Simulation summary

At the PBEsol level, chalcopyrite magnesium silicon arsenide shows an average volume per atom of 23 Å³/atom.
According to PBEsol, Ge₃N₈Sn₃ (#6) (biaxial ε∥ = +3%, (001) plane) has a theoretical direct gap Eg,dir of 0.666 eV.
At the LDA level, Ge₃Si₂Sn (#156) (uniaxial [0001] strain of +0.5%) shows a strain energy Es of 0.257 meV per atom and an axial stress under uniaxial loading (tensile positive) of 0.718 GPa.
According to PET-MAD-S 1.6 (machine-learned potential), AlO₆Pb₂V (#38) has an average volume per atom of 12 Å³/atom.
According to r²SCAN, Al₁₂Hf₃Sc (#99) (uniaxial [001] strain of -3%) has a density of electronic states g(E) within roughly 0.4 eV on either side of the Fermi level of 0.283 states/eV per atom.
In experiments on TiN (Fm-3m), the shear modulus is 192 GPa (cubic), the Young's modulus is 340 GPa, the C11 is 625 GPa (cubic) and the C12 is 171 GPa (cubic). At the PBEsol level, rock-salt TiN (Fm-3m) shows a density of electronic states g(E) within roughly 0.2 eV on either side of the Fermi level of 0.401 states/eV per atom, an average vF of 7.314 10⁵ m/s, a modulus of rigidity (Hill average) of 201.0 GPa, a polycrystalline Young's modulus (Hill) of 493.1 GPa, a single-crystal elastic constant C11 of 641.9 GPa and a single-crystal elastic constant C12 of 130.5 GPa.
In the lab, TaC (Fm-3m) shows a formation enthalpy of -35 kcal/mol (298 K). At the PET-OMat-S (machine-learned potential) level, tantalum carbide (#189) shows a formation energy per atom of -0.2 eV per atom.
According to PBE, an atomically thin sheet of MoS₂Se₂W has a lattice parameter a of 3.249 Å, a b-axis lattice constant of 5.628 Å, an avg. NN distance rNN of 2.458 Å and a vertical height h between the lowest and highest atoms of 3.382 Å.
According to PBE, Cs2Ni3ZrF12 (R-3m) (remark: doubtful) has a hole eff. mass (directional harmonic avg.) of 1.532 mₑ and a maximum site-projected spin moment of 1.723 μB.
According to PBEsol, Ge₄Ni₂PdPt (#6) (biaxial ε∥ = +2%, (001) plane) has an average volume per atom of 15 Å³/atom.
According to PBEsol, B2 platinum manganese (remark: not the ground state) has a magnetic moment of 2.2 μB/atom.
At the PBEsol level, ClFK₂ (#123) shows a crystallographic density Dx of 2.150 g/cm^3, an avg. NN distance rNN of 2.947 Å, a lattice parameter a of 4.168 Å, a c lattice constant of 5.896 Å and a mean distance between the potassium site and the 6 closest atoms of 2.948 Å.
Experiment gives Pt2Si (I4/mmm) at ambient pressure a volume of 15.49 Å³/atom (diffraction). At the PET-OMAD-S (machine-learned potential) level, diplatinum silicide (#194) (external pressure of 20 GPa) shows an average volume per atom of 13 Å³/atom.
When unstrained CrSBr (orthorhombic layered van der Waals, Pmmn) is measured, the saturation moment per atom is 0.9167 μB (single crystal, in a saturating field, magnetization). According to LDA (VWN), CrSBr (Pmmn) (+1.6% uniaxial strain along [001], other dimensions held) has a magnetic moment of 1.0 μB/atom.
At the PBE level, Ga₄Li₂PtRh (#166) (biaxial ε∥ = +1%, (0001) plane) shows a lattice parameter a of 4.384 Å, a c lattice constant of 21.20 Å, a crystallographic density Dx of 8.339 g/cm^3, an avg. NN distance rNN of 2.625 Å, a minimum first-shell distance around Rh of 2.606 Å and a distance from Rh to its farthest first-shell neighbor of 2.666 Å.
At the SevenNet-l3i5 (machine-learned potential) level, Ge₃Sn₄Zr (#156) shows a formation energy per atom of 0.1 eV per atom.